Calculated properties

Q: What does DFT-LDA give for In4PAsSb2 (P-4m2)?
A: The V/N is 29.9 Å3/atom.

Task: estimate the r²SCAN result for Hf2ZnN (P63/mmc).
Answer: V/N 15.5 Å3/atom

Task: estimate the OFR2 result for zinc-blende AlP (F-43m) (+1% biaxial strain in the (110) plane).
Answer: V/N 20.7 Å3/atom

Task: estimate the HSE result for Cu2GaAlSe4 (I-4).
Answer: V/N 22.1 Å3/atom

Task: estimate the MS2 result for Nb2WAl (Fm-3m).
Answer: V/N 16.6 Å3/atom

Q: What does GGA-PBEsol give for NaHS (I4/m) (under biaxial strain of -2.4% in the (001) plane)?
A: The V/N is 15.8 Å3/atom.

Q: What does GGA-PBEsol give for Ta3NbCo4Si4 (P-43m)?
A: The V/N is 14.4 Å3/atom.

Task: estimate the DFT-LDA result for Mg4S3Te (R3m).
Answer: V/N 24.8 Å3/atom

Task: estimate the PET-MAD-S 1.6 (machine-learned potential) result for FrNa2AsS4 (I-42m) (+2.25% biaxial strain in the (100) plane).
Answer: V/N 30.3 Å3/atom

Task: estimate the rVV10 result for VS2 (P63mc) (remark: not the ground state; doubtful).
Answer: V/N 17.7 Å3/atom

Task: estimate the SCAN+rVV10 result for Hf2ZrAl (P4/mmm).
Answer: V/N 19.9 Å3/atom

Task: estimate the HSE result for L12 AlCu3.
Answer: V/N 12.5 Å3/atom

Q: What does SevenNet-0 (machine-learned potential) give for Na2Cd2F4BrCl (I4mm)?
A: The V/N is 21.2 Å3/atom.

Q: What does HSE give for Ta2Ni4Al3Ge3 (I4/mmm)?
A: The V/N is 13.4 Å3/atom.

Task: estimate the BEEF-vdW result for Ba2ZnO3 (Immm).
Answer: V/N 18.3 Å3/atom
As measured, Ba2ZnO3 (C2/c) has a volume of 17.36 Å³/atom (diffraction).

Q: What does r²SCAN+D3(BJ) give for ZrTiN2 (Pmma)?
A: The V/N is 10.8 Å3/atom.